C3H9ClOPdS (P21/c): theory against experiment

Volume: calculated: r2SCAN+rVV10 10.41 Å³/atom | expt.: 10.75 Å³/atom (100 K, diffraction)